Calculated properties

Calculations on ordered Ge₂.₅Si₀.₅N₄ (space group R3̄m) (-2.4% uniaxial deformation along [11̄00]) with HSE06@PBE yield a calculated minimum direct band gap of 3.209 eV.
Calculations on ZrVSe₄ (space group Pc) (ε_biax = -1.2% in the (001) plane) with PBEsol yield a longest Se bond length in the first coordination shell of 2.729 Å and an out-of-plane strain ε_⊥ for the (001) orientation of 1.156 %.
With r²SCAN, we obtain for ordered Si₀.₅Ge₀.₅ (space group P6₃/mmc) a lowest q = 0 optical phonon frequency ν_opt (minus sign if imaginary) of 100.5 cm-1.
Calculations on CsSbP₂O₈ (space group P3̄) (-1.6% uniaxial deformation along [0001]) with PBEsol yield a m_e* of 1.04 m_0.
With PBEsol, we obtain for Na₄FeO₃ (space group Cc) (-1% uniaxial deformation along [001]) (remark: doubtful) a hole effective mass m_h* harmonically averaged over directions of 2.283 m_0.
With SCAN, we obtain for Pb2HgSn2Te5 (space group P4mm) (remark: doubtful: the k-mesh, or the interpolation on it, may be too coarse) a mean density of states in a window of roughly ±0.2 eV centred on E_F of 0.311 states/eV per atom.
With PET-OMat-S (machine-learned potential), we obtain for YAlPAs (space group R3m) a C11 of 77.28 GPa, a C12 of 34.79 GPa, a C13 of 37.15 GPa, a C33 of 121.6 GPa and a C44 of -4.76 GPa.
Calculations on ordered AgCl₀.₅Br₀.₅ (space group R3̄m) with PBEsol yield a calculated energy gap of 0.81 eV.
With PBE, we obtain for Pd₆GeSi₂ (space group P6̄) (under uniaxial strain of +2% in the [0001] direction, other dimensions fixed) (remark: doubtful: the k-mesh, or the interpolation on it, may be too coarse) a mean density of states in a window of roughly ±0.2 eV centred on E_F of 0.227 states/eV per atom.
With PBE, we obtain for MgCd₅S₃Te₃ (space group Pm) (ε_biax = +3.6% in the (001) plane) an atomic volume of 31.3 A^3/atom.
With revPBE, we obtain for ordered Cd₀.₄Zn₀.₆Se₀.₈Te₀.₂ (space group Imm2) (biaxially strained by +3% in the (001) plane, cell otherwise fixed) a calculated energy gap of 0.42 eV.
With LDA, we obtain for niobium metal (space group Im3̄m) a C44 of 16.65 GPa. In experiments on it, the C44 is 28.7 GPa (single crystal, 300 K).
Calculations on ordered In₀.₅Ga₀.₅As (space group P3m1) (ε_biax = +0.8% in the (0001) plane) with r²SCAN yield an atomic volume of 25.9 A^3/atom.
With SevenNet-l3i5 (machine-learned potential), we obtain for hcp nickel (remark: without LO-TO splitting) an ω_max(Γ) of 293 cm-1.
Calculations on ordered PbGeSe₁.₅Te₁.₅ (space group Cm) with r²SCAN+rVV10 yield a mean density of states in a window of roughly ±0.2 eV centred on E_F of 0.525 states/eV per atom.
Calculations on ordered W₀.₂₅Mo₀.₇₅N (space group P3̄m1) (ε_biax = +2% in the (0001) plane) with PBE yield an out-of-plane strain ε_⊥ for the (0001) orientation of -1.113 %.
With revPBE+D3(BJ), we obtain for ordered In₀.₅Al₀.₅P₀.₅As₀.₅ (space group P3m1) (ε_biax = -0.8% in the (0001) plane) a lowest q = 0 optical phonon frequency ν_opt (minus sign if imaginary) of 57.34 cm-1.
With PBEsol, we obtain for CdMnSSe (space group Cm) (sheared by +1.2% between the [010] and [001] axes) a mean nearest-neighbour distance of 2.422 Å, a distance from cadmium to the closest atom in its first coordination shell of 2.520 Å and a longest Cd bond length in the first coordination shell of 2.636 Å.
With vdW-DF2, we obtain for HfGe₂SiO₈ (space group Pm) a m_e* of 0.26 m_0.
Calculations on Zr₃GeO₈ (space group Amm2) with HSE06 yield a calculated minimum direct band gap of 4.117 eV.
Calculations on ordered YTa₀.₅Nb₀.₅O₄ (space group P2) (at 8 GPa) with PBE yield a longest O bond length in the first coordination shell of 1.968 Å and a volumetric strain of -4.930 %.
With PET-OMat-S (machine-learned potential), we obtain for CuCrO2 (space group C2/m) (+0.8% uniaxial strain along [001]) (remark: doubtful) a strain energy per atom of 0.237 meV atom⁻¹ and an axial stress under uniaxial loading (tensile positive) of 1.070 GPa.
Calculations on CsW₂N₆ (space group Fd3̄m) (at 2.5 GPa) with PET-MAD-S 1.6 (machine-learned potential) yield an atomic volume of 17.2 A^3/atom.
Calculations on KCaZrTaO₆ (space group F4̄3m) with SevenNet-l3i5 (machine-learned potential) yield an atomic volume of 13.8 A^3/atom.